Simulation summary

When tetragonal Ru2CuAg2 (space group I4/mmm) is calculated with HISS, the volume is 14.7 Å^3/atom.
When trigonal CaRbSbI6 (space group P312) is calculated with HSE06, the volume is 49.8 Å^3/atom.
When cubic Ir4N (space group Pm-3m) is calculated with r²SCAN, the volume is 13.3 Å^3/atom.
When C6H12N2PdS4 (space group P-1) (at 3 GPa) is calculated with rVV10, the volume is 9.7 Å^3/atom.
Measurements on ZnS (4-layer polytype, P63mc) find a volume of 19.81 Å³/atom (diffraction). We ran r2SCAN+rVV10 on orthorhombic ZnS (space group Cmcm) and found that its volume is 18.4 Å^3/atom.
When orthorhombic NiCoNb (space group Cmcm) is calculated with LDA, the volume is 12.3 Å^3/atom.
We ran r²SCAN on trigonal ordered Sn0.5Si0.5O2 (space group P312) ((0001) biaxial strain, ε = -3%) and found that its volume is 18.5 Å^3/atom.
When Sc3Al (space group Pm-3m) is calculated with SevenNet-0 (machine-learned potential), the volume is 21.7 Å^3/atom.
When CoNiCu (space group P3m1) (at 4 GPa) is calculated with rSCAN, the volume is 10.7 Å^3/atom.
We ran MACE-MPA-0 (machine-learned potential) on orthorhombic ordered Ba0.5Sr0.5RuO3 (space group Imm2) and found that its volume is 13.0 Å^3/atom.
When trigonal ordered Cd0.375Zn0.625S0.75Te0.25 (space group P3m1) ((0001) biaxial strain, ε = +0.8%) is calculated with HSE06, the volume is 24.5 Å^3/atom.
We ran r²SCAN on monoclinic ZrCu2Sr2Se5 (space group C2/m) (+1.5% uniaxial deformation along [010]) and found that its volume is 23.7 Å^3/atom.
When tetragonal Ni8B3C (space group P422) ((110) biaxial strain, ε = +1.2%) is calculated with HSE06, the volume is 8.6 Å^3/atom.
When monoclinic Sn6S2PoTe3 (space group C2/m) (+2.25% uniaxial deformation along [010]) is calculated with r²SCAN, the volume is 30.7 Å^3/atom.
We ran PET-MAD-S 1.6+D3(BJ) (machine-learned potential) on monoclinic C10H10Br6IN2P (space group C2/m) (at 3 gigapascals) and found that its volume is 13.7 Å^3/atom.
When CF4 (C2/c) at ambient pressure is measured, the volume is 13.28 Å³/atom (diffraction). We ran r2SCAN+D3(BJ) on alpha-CF4 (space group C2/c) (at 2 GPa) and found that its volume is 10.6 Å^3/atom.
When cubic CoRhMnGe (space group F-43m) is calculated with r²SCAN, the volume is 12.8 Å^3/atom.
We ran PET-MAD-S 1.6+D3(BJ) (machine-learned potential) on fcc Ar (space group Fm-3m) and found that its volume is 37.2 Å^3/atom.
Experimentally, U3Si (Pm-3m) has a volume of 20.52 Å³/atom (diffraction). When cubic U3Si is calculated with PBEsol, the volume is 18.5 Å^3/atom.
We ran PET-OMAD-S (machine-learned potential) on trigonal V2FeBaAgNaO8 (space group P3m1) and found that its volume is 12.7 Å^3/atom.
We ran PET-OMat-S (machine-learned potential) on orthorhombic NiPt4RuGe4 (space group Amm2) and found that its volume is 15.8 Å^3/atom.
We ran GFN1-xTB (tight binding) on rhombohedral SnCu6 (space group R-3m) ((10-10) biaxial strain, ε = +2.25%) and found that its volume is 14.3 Å^3/atom.
We ran PBEsol on orthorhombic Sn2In2AgLiSe8 (space group Imm2) and found that its volume is 25.3 Å^3/atom.
We ran r²SCAN on Mn5V3 (space group Cmmm) (remark: doubtful) and found that its volume is 14.0 Å^3/atom.
Experiment gives BeSiN2 (Pna21) a volume of 8.36 Å³/atom (diffraction). When wurtzite-derived BeSiN2 is calculated with PET-OMAD-S (machine-learned potential), the volume is 8.3 Å^3/atom.
We ran r²SCAN on orthorhombic In4AgCuAu2Te8 (space group Amm2) ((001) biaxial strain, ε = +2%) and found that its volume is 33.1 Å^3/atom.
When Ru2Co2Cu2AlGa (space group P4mm) is calculated with PET-OMat-S (machine-learned potential), the volume is 12.5 Å^3/atom.
When rhombohedral PdNiBa2O6 (space group R3) is calculated with PBEsol, the volume is 14.5 Å^3/atom.
We ran HSE06 on Hg3Zn5S7Se (space group P3m1) and found that its volume is 22.5 Å^3/atom.
When TaRhCoCu (space group F-43m) is calculated with r2SCAN-L, the volume is 13.5 Å^3/atom.
Experimentally, ScF3 (Pm-3m) has a volume of 16.15 Å³/atom (300 K, diffraction). We ran SevenNet-0 (machine-learned potential) on ScF3 (space group P63/mmc) and found that its volume is 10.1 Å^3/atom.
When tetragonal ordered LiMg0.5Zn0.5F3 (space group P4/mmm) is calculated with r2SCAN+D3(BJ), the volume is 11.8 Å^3/atom.